Calculated properties

Calculations on Na3HI2 [P4/mmm] with GW (G0W0 from PBE) yield a theoretical band gap of 5.7 eV. With PBE, we obtain for Nb$_2$MgLi$_2$O$_7$ [I4/mmm, no. 139] a theoretical band gap of 1.5 eV. When BiSI (Pnma) is measured, the band gap is 1.63 eV (band-edge photoluminescence peak at room temperature). Calculations on demicheleite-(I) (BiSI) with HSE06@PBE yield a theoretical band gap of 2.6 eV. Experiment gives unstrained PtSn4 (orthorhombic PtSn4 type, Ccce) a band gap of 0 eV (metallic, no gap). With AM05, we obtain for PtSn4 [Ccce] (-1.5% biaxial strain in the (001) plane) a theoretical band gap of 0.0 eV. Calculations on InAl2Bi3 [P3m1] with BLYP+D3 yield a theoretical band gap of 0.0 eV. Calculations on MgGeZn$_2$O$_4$ [Cm, no. 8] with PBE yield a theoretical band gap of 1.8 eV. With PBEsol, we obtain for Nb3WIr4Si4 [Pm] a theoretical band gap of 0.0 eV. Calculations on PtP$_2$ [C2/c, no. 15] with TASK (remark: doubtful: the k-points may have missed a band edge, or a crossing of bands) yield a theoretical band gap of 0.4 eV. Calculations on Ti2PtPdSi4 [Pm] (at 2.5 GPa) with revTPSS yield a theoretical band gap of 0.0 eV. Calculations on Pb$_2$AsVO$_6$ [Pmm2, no. 25] with LAK yield a theoretical band gap of 0.0 eV. Calculations on TiRuO4 [P-421m] with PBE yield a theoretical band gap of 0.0 eV. In experiments on unstrained NbAgO3 (perovskite), the band gap is 2.8 eV. Calculations on NbAgO$_3$ [P4/mbm, no. 127] (+2% biaxial strain in (001), no Poisson relaxation) with LDA yield a theoretical band gap of 0.9 eV. With optB88-vdW, we obtain for L10 NiFe [P4/mmm] (+1% uniaxial strain along [100]) a theoretical band gap of 0.0 eV. Calculations on rock-salt ScSb [Fm-3m] with r2SCAN yield a theoretical band gap of 0.0 eV. With HSE06, we obtain for Pb4SSeTe2 [Pm] a theoretical band gap of 0.9 eV. With GFN1-xTB (tight binding), we obtain for MoW$_2$S$_3$Se$_3$ [Cm, no. 8] a theoretical band gap of 1.4 eV.